Computed values

Calculations on Y2Mn2GeSiC (Cm) with r²SCAN yield a principal component of the electric field gradient at the carbon site of -2.10 ×10²¹ V/m² and an EFG asymmetry parameter η at the C site of 0.22.
Calculations on In3Ga4Ge2 (P-62m) with r²SCAN yield an intraband plasma frequency of 6.30 eV, an rms band velocity at the Fermi level of 9.98 ×10⁵ m/s, a ρ0 × λ of 13.1 ×10⁻¹⁶ Ω m², a minimum plasma energy ħω_p of 6.12 eV, a ħω_p (max) of 6.66 eV and a product of bulk resistivity and mean free path (ρ0λ) along the optimal axis of 11.9 ×10⁻¹⁶ Ω m².
Calculations on AgFeF4 (Cmcm) with r2SCAN+U yield an antiferromagnetic transition temperature of 148 K, a T_ord (mean field) of 363 K, a Curie–Weiss θ of -372 K, a spin-wave bandwidth of 38 meV and a maximum spin-wave velocity of 17 km s⁻¹.
Calculations on La2Ga7Al (P-4m2) with r²SCAN yield a worst-axis resistivity scaling figure of merit ρ0 × λ of 25.4 ×10⁻¹⁶ Ω m².
With r²SCAN, we obtain for CuTiTe2 (P21/m) a bulk elastic modulus of 54 GPa.
Calculations on Y2ZnSnGe (Pmmn) with r²SCAN (remark: metallic, and in good metals electrons carry most of the heat) yield a ratio of bulk modulus to shear modulus of 1.68, a compressional wave velocity of 4.63 km s⁻¹, a transverse acoustic velocity of 2.67 km s⁻¹, a vm of 2.96 km s⁻¹, a Debye temperature of 304 K and a κL,min of 0.66 W/mK.
With r²SCAN, we obtain for Nb2Ru3Pd3 (Pmmm) a worst-axis resistivity scaling figure of merit ρ0 × λ of 17.8 ×10⁻¹⁶ Ω m².
With r²SCAN, we obtain for FeRhPd (I4mm) an electronic density of states at the Fermi level N(EF) of 0.57 per eV per atom.
With r²SCAN, we obtain for Sc4PdPt2Zn (R-3m) an interband part of Im ε(ω) at a photon energy of 0.5 eV of 77, an interband part of Im ε(ω) at a photon energy of 0.75 eV of 39, an interband part of Im ε(ω) at a photon energy of 1 eV of 19, an interband part of Im ε(ω) at a photon energy of 1.25 eV of 10, an interband part of Im ε(ω) at a photon energy of 1.5 eV of 7.3 and an interband part of Im ε(ω) at a photon energy of 2 eV of 5.5.
Calculations on RhPd3Ge2 (Pmc21) with r²SCAN yield a number of electrons in occupied 4d states per Pd atom of 9.3, a normalized first moment of the occupied Pd 4d projected density of states about EF of -3.49 eV, a number of electrons in occupied 4d states per Rh atom of 8.4, a normalized first moment of the occupied Rh 4d projected density of states about EF of -2.31 eV, a number of electrons in occupied 4s states per Ge atom of 1.4 and a normalized first moment of the occupied Ge 4s projected density of states about EF of -9.64 eV.
Calculations on CoRh2 (P4/nmm) with r²SCAN yield a ΔHf of 0.0 eV atom⁻¹.
Calculations on VNCl4 (P-1) with r2SCAN+U+rVV10 shifted to the HSE06 gap yield a calculated blueshift of the absorption onset from the bandgap of 0.16 eV, an optical absorption edge at 10 μm⁻¹ (direct transitions only) of 3.49 eV, a coefficient of direct absorption for 589 nm light of 0.00 per μm and a limiting efficiency of a 0.5-micrometre-thick solar cell based on the direct absorption spectrum of 7.0 %.
With r2SCAN+rVV10, we obtain for wurtzite HgS a CIE 1976 lightness of 57, an a* coordinate in CIELAB color space of 0.00, a b* value of -3 and a CIELAB chroma C* of 3.
With r²SCAN, we obtain for La3SnO6 (Cmc21) a density ρ of 6.36 g/cm3.
With r²SCAN, we obtain for Au6ZnBi (P4/mmm) (remark: elastically unstable) a density ρ of 16.2 g/cm3.
In experiments on PtGe2 (Pnnm), the volume is 17.39 Å³/atom (diffraction). With r²SCAN, we obtain for PtGe2 (P21/c) a mean atomic volume of 18 Å³ per atom.